Simulation summary

| Formula | Symmetry | Case | experiment | Method | Remark | Atomic volume [Å³/atom] |
|---|---|---|---|---|---|---|
| MnNi2AuN | P4/mmm | - | - | DFT (r2SCAN) | - | 12 |
| theta-Al2O3 | - | ε_[100] = +0.8%, uniaxial | unstrained Al2O3 (C2/m): volume 9.37 Å³/atom (diffraction) | DFT (r2SCAN) | - | 9 |
| hexagonal Sc3In4Si2 | P-62m, no. 189 | - | - | HSE12s | - | 21 |
| monoclinic Ag2B2SeTe3 | C2, no. 5 | - | - | DFT (r2SCAN) | - | 23 |
| tetragonal Cd3SnSe4 | I-42m, no. 121 | ε_[100] = -2%, uniaxial | - | DFT (r2SCAN) | - | 31 |
| Ti2NbPt | Fm-3m | - | - | r²SCAN+SOC | - | 16 |
| cubic Ba2AuAs | Fm-3m, no. 225 | - | - | DFT (LDA) | - | 29 |
| tetragonal Cs2YbCl4 | I4/mmm, no. 139 | under biaxial strain of +0.75% in the (001) plane | - | hybrid DFT (HSE06) | - | 38 |
| rhombohedral Na2ScInBr6 | R3, no. 146 | - | - | DFT-PBEsol | - | 31 |
| monoclinic AlIn3NP3 | Cm, no. 8 | - | - | GFN1-xTB (tight binding) | - | 22 |
| hexagonal HfAuAl | P63/mmc, no. 194 | - | - | DFT (r2SCAN) | - | 18 |
| tetragonal B2CTe | I-42d, no. 122 | - | - | DFT (r2SCAN) | - | 12 |
| tetragonal Rb2CaCl2I2 | I4/mmm, no. 139 | at a pressure of 3 GPa | - | DFT-PBEsol | - | 33 |
| cubic CaMgAgEu | F-43m, no. 216 | - | - | DFT (r2SCAN) | not the ground state | 29 |
| Ta2CSeTe | Cm | - | - | HSE06+D3(BJ) | - | 17 |
| SnPt2Se6 | P-3m1 | - | - | r²SCAN+D3(BJ)+SOC | - | 23 |